DFT results

PBEsol+D3(BJ) predicts that SnSiO4 in Cmmm (+1.5% (001) biaxial strain, out-of-plane dimension fixed) has an E_strain of 7.037 meV per atom and an average in-plane normal stress (+ tensile, − compressive) of 7.180 GPa.
HSE predicts that Cu2O in Pn-3m ([111] axis strained uniaxially by -3%) has a calculated E_g of 2.04 eV. Experiment gives unstrained Cu2O (Pn-3m) a band gap of 2.0 eV (bulk).
GGA-PBE gives cubic perovskite SrNbO3 in Pm-3m (-1.5% uniaxial strain along [110]) a ρ of 5.690 g/cm³, a ⟨d_NN⟩ of 2.187 Å, a shortest O–neighbor distance in the first coordination shell of 2.024 Å, a distance from oxygen to the furthest atom in its first coordination sphere of 2.036 Å and a mean transverse normal strain of 0.503 %.
GGA-PBEsol predicts that Sb5Al2P2As5 in R3m has an E_form of 0.09 eV per atom.
revPBE gives HfTiO4 in Pc (remark: doubtful) a m_h* (harmonic average over directions) of 2.876 m0.
LDA gives Sn2SeH2 in C2/m an average volume per atom of 19.1 Å³ per atom.
SevenNet-0 (machine-learned potential) predicts that In4PAsSb2 in R3m (+2% equibiaxial strain in (0001)) has an average volume per atom of 32.9 Å³ per atom.
revPBE gives B1 VC an electronic density of states near the Fermi level (within about 0.2 eV) of 0.576 states/eV per atom and an average Fermi velocity of 4.607 10⁵ m/s.
PBE+D3 predicts that SnSSe in P2/m has a calculated smallest direct gap of 0.969 eV.
GGA-PBE gives HfSiC2 in R3m (+1% uniaxial strain along [1-100]) a unit-cell edge length a of 3.333 Å, a c-axis length of 16.76 Å, a ρ of 7.171 g/cm³, a ⟨d_NN⟩ of 1.976 Å, a shortest Hf–neighbor distance in the first coordination shell of 2.109 Å and a distance from hafnium to the furthest atom in its first coordination sphere of 2.223 Å.
PBEsol+D3 predicts that Ga2Al2NP3 in Pm has a conduction-band effective mass of 0.18 m0.
GGA-PBE gives SnGe9 in Imm2 an electronic density of states near the Fermi level (within about 0.2 eV) of 0.044 states/eV per atom.
GW (G0W0 from PBE) gives fluorite CaF2 a calculated E_g of 10.41 eV. As measured, it has a band gap of 12.0 eV.
PET-OMAD-S+D3(BJ) (machine-learned potential) predicts that SeO2 in Pmc21 (+1% biaxial strain in the (001) plane) has an E_strain of 0.710 meV per atom and an average in-plane normal stress (+ tensile, − compressive) of 0.827 GPa.
HSE06@PBE gives LiNO3 in R-3c ([11-20] axis strained uniaxially by +2.25%) a calculated E_g of 5.21 eV.
rVV10 gives KTaO3 in Pm-3m (-4.5% uniaxial strain along [111]) an average volume per atom of 12.8 Å³ per atom. As measured, unstrained KTaO3 (Pm-3m) has a volume of 12.69 Å³/atom (298 K, diffraction).